First-principles data

Calculations on HfNb2Fe9 [R-3m] with DFT (r2SCAN) yield a D(EF) of 0.63 per eV per atom.

With DFT (r2SCAN), we obtain for Ta2Au [I4/mmm] a D(EF) of 0.54 per eV per atom.

In the lab, In2O3 (Ia-3) shows a bulk modulus of 194 GPa (powder, XRD equation of state). In the lab, In2O3 (bcc, Ia-3) shows a density of 7.18 g/cm³. In the lab, In2O3 (phase not stated) shows a Young's modulus of 160.03 GPa (film, 298 K, crystallised by plasma bombardment at -800 V bias, on glass, 30 nm indentation depth, nanoindentation). With DFT (r2SCAN), we obtain for In₂O₃ [Pbcn, no. 60] a shear modulus G of 75.0 GPa, a Young's modulus of 198 GPa, a Poisson ratio (ν) of 0.32, a D_calc of 7.47 g/cc, a K of 183 GPa and a universal anisotropy index (5G_V/GR + KV/KR − 6) of 0.08.

Calculations on Mn₂CoAu [P4/mmm, no. 123] with DFT (r2SCAN) yield a 3d orbital population per Mn atom (occupied states) of 5.6, an EF-referenced center of mass of the occupied Mn 3d partial DOS of -2.65 eV, a 3d orbital population per Co atom (occupied states) of 7.9, an EF-referenced center of mass of the occupied Co 3d partial DOS of -1.99 eV, a 5d orbital population per Au atom (occupied states) of 9.7 and an EF-referenced center of mass of the occupied Au 5d partial DOS of -5.26 eV.

Calculations on KMg4Mn6O15 [Im-3m] with r²SCAN+U yield a 3p orbital population per K atom (occupied states) of 6.0, an EF-referenced center of mass of the occupied K 3p partial DOS of -13.50 eV, a 3d orbital population per Mn atom (occupied states) of 4.9, an EF-referenced center of mass of the occupied Mn 3d partial DOS of -4.82 eV, a 2p orbital population per O atom (occupied states) of 5.1 and an EF-referenced center of mass of the occupied O 2p partial DOS of -4.18 eV.

Calculations on K₄Dy₃PuS₈ [R3̄m, no. 166] with r²SCAN+rVV10 shifted to the HSE06 gap (remark: 4f levels left out) yield a calculated absorption onset relative to the band gap of 0.30 eV, a direct optical absorption onset E_onset at 10 μm⁻¹ of 4.27 eV, an α at 589 nm (direct transitions only) of 0.00 per μm and an ideal solar cell efficiency for a 0.5 μm thick absorber with direct absorption only of 9.0 %.

With r²SCAN+U+rVV10 shifted to the HSE06 gap, we obtain for PbCrSn₂Cl₈ [P1̄, no. 2] a direct optical absorption onset E_onset at 1 μm⁻¹ of 3.67 eV, a calculated absorption onset relative to the band gap of 0.83 eV, a direct optical absorption onset E_onset at 10 μm⁻¹ of 4.84 eV, an α at 589 nm (direct transitions only) of 0.00 per μm and an ideal solar cell efficiency for a 0.5 μm thick absorber with direct absorption only of 0.8 %.

Calculations on Zn₂Ga₃Al₇ [P2/m, no. 10] with DFT (r2SCAN) yield an ε2^inter(3 eV) of 7.0 and an ε2^inter(5 eV) of 1.4.